First-principles data

Formula	Space group	System	experimental value	Method	Result
NiAs-type molybdenum mononitride	-	+0.5% biaxial strain in the (0001) plane	unstrained MoN (hexagonal): density 9.2 g/cm³ (298 K)	GGA-PBE	unit-cell parameter a 2.869 Å; c-axis length 5.673 Å; density 9.029 g/cm3; average distance from each atom to its closest neighbor 2.181 Å; distance from nitrogen to the closest atom in its first coordination shell 2.181 Å; longest N–neighbour distance in the first coordination sphere 2.181 Å
hexagonal Hf3Sc	#194	-	-	GGA-PBE	unit-cell parameter a 6.438 Å; c-axis length 5.046 Å; density 10.64 g/cm3; average distance from each atom to its closest neighbor 3.133 Å; distance from scandium to the closest atom in its first coordination shell 3.135 Å; longest Sc–neighbour distance in the first coordination sphere 3.219 Å
orthorhombic Ni2PdCoFe4	#38	+1.5% biaxial strain in the (001) plane	-	GGA-PBEsol	unit-cell parameter a 4.198 Å; lattice constant b 5.145 Å; c-axis length 8.641 Å; density 9.006 g/cm3; average distance from each atom to its closest neighbor 2.483 Å; distance from iron to the closest atom in its first coordination shell 2.473 Å
CoBr2	P-3m1	-	a = 3.728 Å (CdI2 type), density 4.909 g/cm³ (hexagonal, 298 K)	rev-vdW-DF2	unit-cell parameter a 3.681 Å; c-axis length 6.066 Å; density 5.103 g/cm3; average distance from each atom to its closest neighbor 2.565 Å
tetragonal SnCdO2	#99	at 1.5 GPa	-	r2SCAN+rVV10	unit-cell parameter a 3.865 Å; c-axis length 4.288 Å; density 6.821 g/cm3; average distance from each atom to its closest neighbor 2.177 Å; distance from tin to the closest atom in its first coordination shell 2.158 Å; longest Sn–neighbour distance in the first coordination sphere 2.158 Å
NbSiC2	P63mc	at 10 GPa	-	GGA-PBEsol	unit-cell parameter a 3.157 Å; c-axis length 10.78 Å; density 5.175 g/cm3; average distance from each atom to its closest neighbor 1.923 Å; distance from niobium to the closest atom in its first coordination shell 2.014 Å; longest Nb–neighbour distance in the first coordination sphere 2.150 Å
orthorhombic MnB4 (manganese tetraboride)	#58	spins ferromagnetic	MnB4 (monoclinic): density 4.45 g/cm³ (theoretical density from lattice)	GGA-PBE	unit-cell parameter a 4.612 Å; lattice constant b 5.360 Å; c-axis length 2.941 Å; density 4.486 g/cm3; average distance from each atom to its closest neighbor 1.777 Å
Pt3SSe2Te3	-	two-dimensional crystal	-	rev-vdW-DF2	unit-cell parameter a 3.892 Å; average distance from each atom to its closest neighbor 2.596 Å; separation of the outermost nuclei along the surface normal 13.12 Å
rhombohedral ZnK4CSe	#160	-1% biaxial strain in the (0001) plane	-	GGA-PBE	unit-cell parameter a 5.480 Å; c-axis length 25.49 Å; density 2.350 g/cm3; average distance from each atom to its closest neighbor 2.689 Å; distance from potassium to the closest atom in its first coordination shell 2.839 Å; longest K–neighbour distance in the first coordination sphere 4.078 Å
rhombohedral FeMn2Te3	#155	-0.75% biaxial strain in the (0001) plane	-	GGA-PBE	unit-cell parameter a 7.206 Å; c-axis length 16.77 Å; density 7.247 g/cm3; average distance from each atom to its closest neighbor 2.706 Å; distance from iron to the closest atom in its first coordination shell 2.626 Å; longest Fe–neighbour distance in the first coordination sphere 3.077 Å
rhombohedral AlCu2Ag2	#160	-	-	GGA-PBEsol	unit-cell parameter a 2.785 Å; c-axis length 32.05 Å; density 8.555 g/cm3; average distance from each atom to its closest neighbor 2.595 Å; distance from aluminum to the closest atom in its first coordination shell 2.538 Å; longest Al–neighbour distance in the first coordination sphere 2.785 Å
Ag11CuSn4	Amm2	+0.8% biaxial strain in the (001) plane	-	GGA-PBE	unit-cell parameter a 4.838 Å; lattice constant b 12.13 Å; c-axis length 10.44 Å; density 9.354 g/cm3; average distance from each atom to its closest neighbor 2.948 Å; distance from tin to the closest atom in its first coordination shell 2.945 Å
orthorhombic Co2SbVO6	#63	-	-	PBE+U	unit-cell parameter a 8.011 Å; lattice constant b 12.66 Å; c-axis length 5.426 Å
Sr2ZrSnO6	P4/mbm	-	-	r²SCAN	unit-cell parameter a 5.747 Å; c-axis length 8.260 Å; density 5.858 g/cm3; average distance from each atom to its closest neighbor 2.175 Å; smallest separation between any tin atom and another atom 2.045 Å
WMoO6	-	sheet, +1% uniaxial strain along a shortest lattice vector	-	GGA-PBE	unit-cell parameter a 3.752 Å; lattice constant b 3.839 Å; average distance from each atom to its closest neighbor 1.788 Å; separation of the outermost nuclei along the surface normal 6.414 Å; distance from oxygen to the closest atom in its first coordination shell 1.678 Å; longest O–neighbour distance in the first coordination sphere 2.027 Å
rhombohedral Ti4ZrN5	#166	-0.8% biaxial strain in the (0001) plane	-	LDA	unit-cell parameter a 2.979 Å; c-axis length 37.06 Å; density 6.170 g/cm3; average distance from each atom to its closest neighbor 2.102 Å; distance from titanium to the closest atom in its first coordination shell 2.080 Å; longest Ti–neighbour distance in the first coordination sphere 2.101 Å
tetragonal HfZrO4 (HZO)	#115	-0.5% biaxial strain in the (001) plane	-	GGA-PBE	unit-cell parameter a 3.587 Å; c-axis length 5.266 Å; density 8.177 g/cm3; average distance from each atom to its closest neighbor 2.067 Å; distance from oxygen to the closest atom in its first coordination shell 2.061 Å; longest O–neighbour distance in the first coordination sphere 2.072 Å
tetragonal TiZr2HfO8	#115	at 8 GPa	-	GGA-PBEsol	unit-cell parameter a 3.494 Å; c-axis length 10.10 Å; density 7.231 g/cm3; average distance from each atom to its closest neighbor 2.021 Å; distance from hafnium to the closest atom in its first coordination shell 2.040 Å; longest Hf–neighbour distance in the first coordination sphere 2.040 Å
orthorhombic Sc2LuN3	#71	-	-	GGA-PBE	unit-cell parameter a 3.254 Å; lattice constant b 4.615 Å; c-axis length 9.767 Å; density 6.949 g/cm3; average distance from each atom to its closest neighbor 2.273 Å
orthorhombic Ta2O5 (tantalum pentoxide)	#65	-	Ta2O5 (phase not stated): density 8.2 g/cm³ (printed as specific gravity)	GGA-PBE	unit-cell parameter a 3.871 Å; lattice constant b 13.15 Å; c-axis length 3.891 Å; density 7.410 g/cm3; average distance from each atom to its closest neighbor 1.949 Å; distance from tantalum to the closest atom in its first coordination shell 1.915 Å
tetragonal SnZrS4	#115	at 2 GPa	-	GGA-PBEsol	unit-cell parameter a 4.324 Å; c-axis length 6.584 Å; density 4.561 g/cm3; average distance from each atom to its closest neighbor 2.500 Å; distance from tin to the closest atom in its first coordination shell 2.531 Å; longest Sn–neighbour distance in the first coordination sphere 2.531 Å
triclinic Mo2GaLiO8	#2	-2.4% biaxial strain in the (010) plane	Mo2GaLiO8 (P-1): a = 6.723, b = 7.098, c = 7.258 Å (single crystal, 293 K, single-crystal diffraction, on the paper's own axes); unstrained Mo2GaLiO8 (phase not stated): density 4.13 g/cm³ (single crystal)	r²SCAN	unit-cell parameter a 6.559 Å; density 4.351 g/cm3; average distance from each atom to its closest neighbor 1.798 Å; distance from lithium to the closest atom in its first coordination shell 1.933 Å; longest Li–neighbour distance in the first coordination sphere 2.208 Å
Cd4SeSTe2	Pm	+1.2% biaxial strain in the (001) plane	-	r²SCAN	unit-cell parameter a 7.357 Å; lattice constant b 4.494 Å; c-axis length 7.599 Å; density 5.392 g/cm3; average distance from each atom to its closest neighbor 2.662 Å; distance from sulfur to the closest atom in its first coordination shell 2.561 Å
rhombohedral Ag3AsSe3	#161	-	a = 11.299, c = 8.759 Å (diffraction)	GGA-PBE	unit-cell parameter a 11.43 Å; c-axis length 9.264 Å; density 6.039 g/cm3; average distance from each atom to its closest neighbor 2.508 Å
orthorhombic CrErC4	#55	-	-	GGA-PBE	unit-cell parameter a 6.783 Å; lattice constant b 11.76 Å; c-axis length 3.112 Å
tetragonal MnCuNaF6	#102	-	-	PBE+U	unit-cell parameter a 5.038 Å; c-axis length 9.333 Å
hexagonal MoWS2Te2	#187	+1.5% biaxial strain in the (0001) plane	-	PBE+D3(BJ)	unit-cell parameter a 3.366 Å; c-axis length 12.79 Å; density 7.924 g/cm3; average distance from each atom to its closest neighbor 2.580 Å; distance from tungsten to the closest atom in its first coordination shell 2.708 Å; longest W–neighbour distance in the first coordination sphere 2.708 Å
hexagonal Mn2SeTe	#187	-	-	GGA-PBE	unit-cell parameter a 3.929 Å; c-axis length 6.367 Å; density 6.173 g/cm3; average distance from each atom to its closest neighbor 2.740 Å
LaFeO3	Pnma	-	a = 5.563, b = 7.842, c = 5.546 Å (50 K, diffraction, on the paper's own axes), density 6.63 g/cm³ (orthorhombic)	GGA-PBEsol	unit-cell parameter a 5.387 Å; lattice constant b 7.624 Å; c-axis length 5.447 Å; density 7.208 g/cm3; average distance from each atom to its closest neighbor 2.031 Å; distance from iron to the closest atom in its first coordination shell 1.931 Å
trigonal NbZrHf2S8	#164	-	-	PBE+D3(BJ)	unit-cell parameter a 3.544 Å; c-axis length 22.92 Å; density 5.311 g/cm3; average distance from each atom to its closest neighbor 2.526 Å
Li2BiNbO6	P4/m	at 4 GPa	-	r²SCAN	unit-cell parameter a 5.424 Å; c-axis length 3.979 Å; density 5.840 g/cm3; average distance from each atom to its closest neighbor 2.055 Å; distance from lithium to the closest atom in its first coordination shell 2.380 Å; longest Li–neighbour distance in the first coordination sphere 2.380 Å
cubic ZnMn	#221	-	a = 3.07 Å (diffraction)	GGA-PBEsol	unit-cell parameter a 2.941 Å; density 7.855 g/cm3; average distance from each atom to its closest neighbor 2.547 Å